Simulation summary

In the lab, Co2 Cs1 Se2 (I4/mmm) shows an ordered moment of 0.52 μB (single crystal, for Co, SQUID-VSM magnetisation). tetragonal Co2 Cs1 Se2 [I4/mmm, No. 139] was studied in PBEsol+SOC, where its N(E) within ~0.2 eV of EF equals 0.834 states/eV per atom, its maximum local spin moment equals 0.762 μB and its maximum on-site orbital magnetic moment (absolute value) equals 0.018 μB.

Within MACE-MPA-0 (machine-learned potential), Sn3Sb2Se3Te3 [C2/m] is found to have a volume per atom of 30.5 A^3/atom.

Within r2SCAN-L, monoclinic Cr1 Mg1 Mo1 O6 [Cm, No. 8] is found to have a N(E) within ~0.2 eV of EF of 0.293 states/eV per atom, a spin polarization near the Fermi level of 99.97 % and a maximum local spin moment of 1.536 μB.

tetragonal Ba2 Bi1 N4 V1 [P4mm, No. 99] was studied in r2SCAN, where its density ρ equals 6.794 g cm⁻³, its average nearest-neighbor distance ⟨dNN⟩ equals 2.225 Å, its unit-cell edge length a equals 4.063 Å, its c-axis length equals 8.746 Å and its average nearest-neighbor distance at the 5-coordinate Bi site equals 2.383 Å.

cubic Au7 Ir1 [Fm-3m, No. 225] was studied in LDA (remark: doubtful: it includes the strain energy of another functional's geometry), where its formation energy from the elements equals 0.18 eV atom⁻¹.

Within LDA, orthorhombic Au1 Pt5 [Cmmm, No. 65] (with the lattice vectors of Pt5Ni) is found to have a calculated energy gap of 0.00 eV.

orthorhombic Hf2 N1 Zr1 [Cmmm, No. 65] was studied in optB88-vdW, where its N(E) within ~0.2 eV of EF equals 0.474 states/eV per atom and its ⟨vF⟩ equals 3.917 10⁵ m/s.

tetragonal La2 Mg2 P1 Sb2 [I4/mmm, No. 139] was studied in PBEsol, where its volume per atom equals 27.1 A^3/atom.